## BaSb₂Te₄ in Pnma, no. 62
HSEsol results
computed lowest direct bandgap: 0.79 eV
computed electronic band gap E_g with SOC included: 0.53 eV
mass density: 6.16 g/cm³
energy relative to competing phases: 25 meV/atom

## Ta₂ZrC₂ in R3̄m, no. 166
DFT-r2SCAN results
total magnetic moment per atom: 0.0 Bohr magnetons per atom

## Sr2Au2BiAs in Pmma
r2SCAN+rVV10 results
incompressibility: 57 GPa

## zinc blende lithium fluoride
r2SCAN+rVV10 results
heat of formation: -3.1 eV atom⁻¹
experimental value: LiF (Fm-3m): formation enthalpy = -616 kJ/mol, or -3.19 eV/atom (298.15 K)

## Sn₂MgY₃ in Immm, no. 71
DFT-r2SCAN results
remark: the magnetic order is undecided
max. atomic moment: 0.07 μB
magnetic polarization J: 0.03 T
absolute DOS spin polarization at E_F: 38 %
E(lowest non-FM order) − E(FM): 2 meV per magnetic atom

## MnMgO₂ in R3̄m, no. 166
DFT-r2SCAN results
incompressibility: 164 GPa

## Fe₂BaGeSe₆ in P2₁2₁2, no. 18
DFT-r2SCAN results
heat of formation: -0.8 eV atom⁻¹

## LiBr (lithium bromide) in P6₃/mmc, no. 194
r2SCAN+rVV10 results
total magnetic moment per atom: 0.0 Bohr magnetons per atom

## MnHoPS in P2₁/c, no. 14
r2SCAN+rVV10 results
heat of formation: -1.5 eV atom⁻¹

## Ga₄CrGe in C2, no. 5
DFT-r2SCAN results
volume per atom: 18 Å3/atom

## Tutton salt Tl₂Mn(SO₄)₂·6H₂O
r2SCAN+U+rVV10 results
volume per atom: 11 Å3/atom

## ReBiO₄ in Cmcm, no. 63
DFT-r2SCAN results
volume per atom: 13 Å3/atom
experimental value: volume = 13.20 Å³/atom (diffraction)

## InZn₃Si in Pm, no. 6
DFT-r2SCAN results
volume per atom: 18 Å3/atom

## RhSbS3 in R-3
DFT-HSE06 results
computed lowest direct bandgap: 0.99 eV
computed electronic band gap E_g with SOC included: 0.76 eV

## Y3Ni6N in C2/m
DFT-r2SCAN results
heat of formation: -0.6 eV atom⁻¹

## Ta3B in P4/mbm
DFT-r2SCAN results
volume per atom: 15 Å3/atom

## Co7Rh in Fm-3m
DFT-r2SCAN results
max. atomic moment: 2.03 μB
magnetic polarization J: 1.81 T
absolute DOS spin polarization at E_F: 58 %
E(lowest non-FM order) − E(FM): 153 meV per magnetic atom

## BaMoO3 in R-3m, double counting: following, bands: r2scan, kelvin: 600
r2SCAN+DMFT at 600 K, paramagnetic results
DMFT gap in the paramagnetic phase: 0.0 eV
largest PM-state long-lived site magnetic moment along one axis calculated with DMFT: 0.53 μB
largest single-axis instantaneous local moment from dynamical mean-field theory: 1.74 μB

## ordered Ga₀.₇₅Al₀.₂₅N in Pmn2₁, no. 31, gap: G0W0, wavelength: 589, thickness: 500
r2SCAN with independent particles and G0W0's gap, at 589 nm results
sub-direct-gap refractive index n(589 nm): 2.17
Δn at 589 nm (for hν < direct E_g): 0.027

## Sc₃Ba₄O₁₀ in I4/mmm, no. 139
DFT-r2SCAN results
remark: the magnetic order is undecided
max. atomic moment: 0.34 μB
magnetic polarization J: 0.13 T
absolute DOS spin polarization at E_F: 100 %
E(lowest non-FM order) − E(FM): 4 meV per magnetic atom

## PdMgY₂O₅ in P4₂/mmc, no. 131
DFT-r2SCAN results
mass density: 5.85 g/cm³
energy relative to competing phases: 132 meV/atom
cohesive energy E_c: 5.95 eV atom⁻¹

## BiSc₂Te in Pbcm, no. 57, (011) slab
DFT-r2SCAN results
surface energy per unit area: 0.8 J/m²

## Bi₆Sb₄Se₁₅ in P3̄, no. 147, spin-unpolarized
r2SCAN+rVV10 results
mass density: 6.20 g/cm³
cohesive energy E_c: 3.00 eV atom⁻¹
total density of states (TDOS) at E_F: 0.017 per eV per atom

## Bi2Ni2S5 in C2/m
r2SCAN+rVV10 results
mass density: 6.39 g/cm³
energy relative to competing phases: 59 meV/atom
cohesive energy E_c: 3.78 eV atom⁻¹